DFT results

TbS (Fm-3m) by DFT-PBE (remark: 4f moments left out) → magnetic moment per atom 0.00 μB/atom
SrFe2O4 (Ima2, no. 46) by r2SCAN+U → cell volume per atom 14.3 Å³ per atom; vs experiment: SrFe2O4 (P21/c): volume = 14.32 Å³/atom (diffraction)
TlBCl4 (I41/amd) by DFT-r2SCAN → magnetic moment per atom 0.00 μB/atom
MgIO4(IO3) (P1, no. 1) by DFT-r2SCAN → density ρ 4.66 g/cm³, cohesive energy (E_coh) 3.17 eV atom⁻¹
Ag5Sn2Cl9 (I4/mmm, no. 139) by DFT-r2SCAN → magnetic moment per atom 0.00 μB/atom
Mn2PdTe3 (P-6m2, no. 187) by r2SCAN+rVV10 → calculated band gap 0.00 eV
GeV5O12 (Cmmm) by DFT-r2SCAN → magnetic moment per atom 0.00 μB/atom
half-Heusler TiNiGe by DFT-HSE06 → calculated minimum direct energy gap 1.85 eV
NiGaO(AsO4) (C2/c, no. 15) by DFT-HSE06 → ΔEf -1.54 eV atom⁻¹
HfZrNi (P4/mbm, no. 127) by DFT-PBE → magnetic moment per atom 0.00 μB/atom
YbBiO4 (I41/a) by the free ion's multiplets → theoretical free-ion effective moment per f ion at room temperature 4.5 μB
CNI (R3m) by rev-vdW-DF2 → calculated minimum direct energy gap 4.28 eV
CrVO3F (P21) by r2SCAN+U → cell volume per atom 10.1 Å³ per atom
B2 YAu (Pm-3m), (211) surface by DFT-r2SCAN → surface energy 1.11 J/m2
ordered NpIn2.5Ga0.5 (Pbam, no. 55) by DFT-r2SCAN → magnetic moment per atom 0.00 μB/atom
Cs3CuCl5 (P-1, no. 2) by r2SCAN+rVV10 → cell volume per atom 30.6 Å³ per atom
TlCuTe2 (I-42d, no. 122) by r2SCAN+rVV10 → magnetic moment per atom 0.00 μB/atom
KNiAs (Pnma, no. 62) by DFT-r2SCAN → magnetic moment per atom 0.15 μB/atom
Na2TiN2 (Ibam, no. 72) by HSEsol → magnetic moment per atom 0.00 μB/atom
Li5CuN2 (P6/mmm, no. 191) by DFT-PBE → calculated band gap 0.25 eV
Sb4H3Cl9 (Pm) by r2SCAN+D4 → ΔEf -0.73 eV atom⁻¹
SrMg2FeH8 (P-3m1) by DFT-HSE06 → calculated band gap 3.86 eV
ThNCl (P4/nmm, no. 129) by DFT-HSE06 → calculated minimum direct energy gap 3.96 eV
CaFeF5 (C2/c, no. 15) by r2SCAN+U+rVV10 → ΔEf -3.31 eV atom⁻¹
PbSO4 (I4_1/a, no. 88) by DFT-PBE → cell volume per atom 13.9 Å³ per atom
ordered Cs0.5Li0.5NbO3 (P-3, no. 147) by r2SCAN+rVV10 → cell volume per atom 16.7 Å³ per atom
Mn2V3O8 (R-3, no. 148) by r2SCAN+U → largest atom-resolved magnetic moment 3.96 μB, volume magnetization μ0M 0.00 T, energy advantage of parallel spin alignment over the best alternative arrangement -10 meV per magnetic atom
Li2NiCoO4 (Imma, no. 74) by r2SCAN+U → calculated minimum direct energy gap 0.47 eV
TiBeSi (P-6m2, no. 187) by DFT-PBE → cell volume per atom 12.7 Å³ per atom
FeOCl-type ZrNCl by HSE06+D3 → calculated band gap 2.94 eV; vs experiment: ZrNCl (R-3m): band gap = 2.5 eV
KNiF4 (P21/c) by DFT-HSE06 → calculated minimum direct energy gap 3.14 eV
Mg2Al2Se5 (P-3m1, no. 164) by r2SCAN+rVV10 → cell volume per atom 23.1 Å³ per atom